Calculations on Mg2Hg3STe4 (R3m, rhombohedral) with HSEsol yield a theoretical band gap of 0.23 eV.
Calculations on Ba2CaRuSe6 (I4/m, tetragonal) with DFT-LDA yield a theoretical band gap of 0.00 eV.
Calculations on Sr2AsI (R-3m, rhombohedral) (+3% [1-100] uniaxial strain, lateral dimensions fixed) with GW (G₀W₀@r2SCAN) yield a theoretical band gap of 2.73 eV.
With r²SCAN, we obtain for fluorite-type magnesium difluoride a theoretical band gap of 7.37 eV. In the lab, MgF2 (P42/mnm) shows a band gap of 12.4 eV (reflectance).
Calculations on Y4AgZn (P4/mmm, tetragonal) with HSE12s+SOC yield a theoretical band gap of 0.00 eV.
With DFT-LDA, we obtain for V3Mo (Fm-3m, cubic) a theoretical band gap of 0.00 eV.
With GGA-PBEsol, we obtain for Hf2GaBi3 (P-4m2, tetragonal) ((001) biaxial strain, ε = -3%) a theoretical band gap of 0.00 eV.
Calculations on MgLi2SnSe3Te (Cm, monoclinic) with HSE yield a theoretical band gap of 2.09 eV.
With GLLB-SC, we obtain for NaPtPS4 (I4/mcm, tetragonal) (at 1.5 gigapascals) a theoretical band gap of 2.39 eV.
With MS-PBEl, we obtain for In4NAs2Bi (I-4, tetragonal) a theoretical band gap of 0.00 eV.
With r2SCAN+rVV10+SOC, we obtain for Pb6STe5 (P-3m1) (remark: doubtful: the gap is so narrow that the bands may be crossed or inverted) a theoretical band gap of 0.03 eV.
With rev-vdW-DF2, we obtain for CsNa2Sb (R-3m, rhombohedral) a theoretical band gap of 0.29 eV.